rVV10 run on ZrTe2 (P6_3/mmc, no. 194) finished: volume = 31.8 Å³/atom
DFT-PBE run on ordered TiSi0.5Ge0.5 (C2/m, no. 12) finished: shortest distance from Ti to its first shell of neighbours = 2.591 Å, longest distance from Ti to its first shell of neighbours = 3.118 Å
DFT-PBE run on Fe3Mn (C2/m, no. 12), +1.5% uniaxial strain along [001] finished: longest distance from Fe to its first shell of neighbours = 2.539 Å, mean transverse strain = -0.244 %
GW (G0W0@LDA) run on ZrO2 (P42/nmc) finished: computed smallest direct gap = 5.872 eV; vs lab value: ZrO2 (tetragonal, P42/nmc): smallest direct gap = 5.87 eV (film, nanostructure, 5 nm layers in Al2O3 nanolaminate, Al2O3 absorption subtracted, optical transmission and reflection)
DFT-PBEsol run on AlInO3 (R32, no. 155) finished: lattice constant a = 5.188 Å, lattice constant c = 13.59 Å, density = 5.969 g/cm³, mean distance to the nearest neighbour = 1.971 Å, shortest distance from In to its first shell of neighbours = 2.077 Å, longest distance from In to its first shell of neighbours = 2.283 Å
MACE-MPA-0+D3(BJ) (machine-learned potential) run on Al3Ga3NP5 (Cm, no. 8), +3% uniaxial strain along [010] finished: energy relative to the unstrained cell = 5.503 meV/atom, uniaxial stress, positive in tension = 3.127 GPa
PBE+D3(BJ) run on In2SeS, sheet (remark: doubtful) finished: electron affinity = 4.36 eV
PET-OMat-S (machine-learned potential) run on CuLiS (P-42m, no. 111) finished: shear modulus (Hill average) = 31.53 GPa, Young's modulus (Hill average) = 82.25 GPa, highest zone-centre vibration of the computed cell = 441.6 cm⁻¹, energy relative to the F-43m order = 17.51 meV/atom
DFT-r2SCAN run on Nb2SiAs (P6_3/mmc, no. 194) finished: density = 6.847 g/cm³, mean distance to the nearest neighbour = 2.552 Å, lattice constant a = 3.663 Å, lattice constant c = 12.06 Å, mean distance from the Si site to its 6 nearest neighbours = 2.503 Å
HSE06@PBE run on ordered GaTe0.25Se0.75 (P3m1, no. 156), -1.5% uniaxial strain along [1-100] finished: computed smallest direct gap = 1.204 eV
PET-OMAD-S (machine-learned potential) run on ZrSiO4 (Cmmm) finished: shear modulus (Hill average) = 125.0 GPa, Young's modulus (Hill average) = 320.3 GPa, Poisson's ratio (Hill average) = 0.281, longitudinal speed of sound in a polycrystal = 9.113 km/s, transverse speed of sound in a polycrystal = 5.031 km/s, elastic Debye temperature = 767.9 K; vs lab value: ZrSiO4 (I41/amd): Debye temperature = 718 K (single crystal, from elastic constants, mean sound speed from measured single-crystal elastic constants); ZrSiO4 (phase not stated): Poisson's ratio = 0.25 (298 K); ZrSiO4 (zircon, I41/amd): shear modulus = 109 GPa (single crystal, 298 K, isotropic average, nonmetamict), Young's modulus = 230 GPa (298 K, approximate), transverse speed of sound = 4.828 km/s (single crystal, 298 K, Hill average from single-crystal elastic constants, ultrasonic pulse); ZrSiO4 (zircon, metamict): longitudinal speed of sound = 8.308 km/s (single crystal, 298 K, metamict (radiation-damaged), Hill average from single-crystal elastic constants, ultrasonic pulse)
DFT (LDA) run on CuBiH4 (Cmmm) finished: energy of formation = 0.34 eV/atom
DFT-PBEsol run on Pb4Au (Ccce, no. 68), started as Ccce finished: energy of formation = -0.03 eV/atom
HSE06@PBE run on W4S7Se (Pm), -0.8% biaxial strain in the (001) plane finished: computed smallest direct gap = 1.798 eV
DFT-PBEsol run on RuHfPb2O6 (C2/m, no. 12) finished: volume = 12.9 Å³/atom
PBE+U run on VTl6KO6 (R-3m, no. 166) finished: computed gap between filled and empty bands at the mesh's k-points, which can be wider than the band gap (0 if under 0.1 eV) = 0.52 eV
DFT-PBEsol run on BiInRh2Sm (I4mm, no. 107) finished: volume = 22.3 Å³/atom
revPBE run on NbMoN2 (P-6m2, no. 187), +1.6% uniaxial strain along [0001], other dimensions held finished: density of states within about 0.2 eV of the Fermi level = 0.510 states/eV per atom, mean Fermi velocity = 3.580 10⁵ m/s
r2SCAN+rVV10 run on Mn2HfSr3O9 (P4mm, no. 99), -2.25% biaxial strain in the (001) plane, other dimensions held finished: net moment = 0.00 μB/atom
DFT-PBEsol run on Al3Ga4N7 (R3m, no. 160) finished: volume = 11.0 Å³/atom
DFT-PBE run on ordered W0.375Mo0.625N (Cm, no. 8), +1% biaxial strain in the (001) plane finished: longest distance from W to its first shell of neighbours = 2.239 Å, strain normal to the (001) plane = -0.697 %
DFT-PBEsol run on TiSiO4 (F-43m, no. 216) finished: lowest optical phonon at the zone centre (negative if imaginary) = 18.76 cm⁻¹, mean electronic relative permittivity = 2.597, long-wavelength refractive index (mean over directions) = 1.612, birefringence (extraordinary less ordinary index) = 0.000
PBE+D3(BJ) run on B2NAs (Amm2, no. 38) finished: computed band gap = 0.00 eV
DFT-HSE06 run on PtSe2, sheet finished: computed smallest direct gap = 2.261 eV
DFT-PBE run on WHfO5 (Pm, no. 6) (remark: doubtful: it includes the strain energy of another functional's geometry) finished: energy of formation = -2.74 eV/atom
PBE+U run on FeMnLa4O8 (Cmmm, no. 65) finished: lattice constant a = 5.614 Å, lattice constant b = 12.59 Å, lattice constant c = 5.751 Å
rev-vdW-DF2 run on GeO (Cmc2_1, no. 36) finished: computed band gap = 1.81 eV
SevenNet-0 (machine-learned potential) run on ordered Ta0.5Nb0.5C (P-3m1, no. 164) finished: shear modulus (Hill average) = 136.2 GPa, Young's modulus (Hill average) = 351.9 GPa, elastic constant C11 = 447.7 GPa, elastic constant C12 = 180.4 GPa, elastic constant C13 = 195.7 GPa, elastic constant C33 = 503.9 GPa
DFT-PBE run on Co6Nd6As17 (I-43m, no. 217) finished: energy of formation = -0.61 eV/atom
MACE-MPA-0 (machine-learned potential) run on Ag, +1.5% uniaxial strain along [110] finished: energy relative to the unstrained cell = 0.816 meV/atom, uniaxial stress, positive in tension = 0.919 GPa
SevenNet-0 (machine-learned potential) run on ordered Mo0.875W0.125 (Im-3m, no. 229) finished: energy of formation = -0.01 eV/atom
DFT-PBE run on Co4FeNdSi3 (Cmcm, no. 63) finished: volume = 14.0 Å³/atom